Simulation summary

When Pb₄SrBaO₆ [Amm2] (on the lattice of BaSrSn4O6) is calculated with HSE06 hybrid DFT, the theoretical band gap is 2.01 eV.
We ran HSE06 hybrid DFT on TaTi2O6 [P-31m] (P-31m order with 67% unlike pairs) and found that its theoretical band gap is 0.00 eV.
When Sn₂Ge₃Se₅ [Immm] (-3% biaxial strain in the (001) plane) is calculated with DFT (PBEsol), the theoretical band gap is 0.00 eV. In the lab, Sn0.40Ge0.60Se (Pnma) shows a band gap of 1.05 eV (nanostructure, diffuse reflectance).
When CrCu₂Se₄ [I4̄2m] (+2% uniaxial strain along [001], other dimensions held) is calculated with HSE06 hybrid DFT, the theoretical band gap is 0.88 eV.